In2Te2Se (Imm2) | DD-RSH-CAM with spin-orbit coupling | theoretical band gap Eg: 1.6 eV
CsTaN2 (I-42d, No. 122) | GGA-PBE | theoretical band gap Eg: 2.2 eV [lab value: CsTaN2 (Fd-3m): band gap = 2.2 eV (powder, diffuse reflectance)]
Ba4O3(OH)2 (P-3m1, No. 164) | HSE | theoretical band gap Eg: 3.8 eV
MgSnO2(OH)2 (P21, No. 4) | HSE | theoretical band gap Eg: 4.4 eV
Li10Ca2O7 (P-3m1, No. 164) | r²SCAN | theoretical band gap Eg: 4.8 eV
Hf2CCl2 (P-3m1) | r2SCAN+rVV10 | theoretical band gap Eg: 0.0 eV
Tb3ONSe2 (C2/m, No. 12) | r2SCANh (remark: 4f levels left out) | theoretical band gap Eg: 3.0 eV
CePoO4 (P4/mmm, No. 123) | HSE | theoretical band gap Eg: 2.2 eV
RbOH·3H2O (Cm, No. 8) | r²SCAN | theoretical band gap Eg: 5.1 eV
PbSbO2Br (Cmcm, No. 63) | HSE | theoretical band gap Eg: 2.8 eV [lab value: PbSbO2Br (alloy, I4/mmm): band gap = 2.67 eV (UV/Vis diffuse reflectance)]
AgGaS2 (Pmc21, No. 26) | HSE | theoretical band gap Eg: 1.9 eV [lab value: AgGaS2 (I-42d): band gap = 2.62 eV (298 K)]
Rb2TeSe2 (Cmc21, No. 36) | HSE | theoretical band gap Eg: 1.5 eV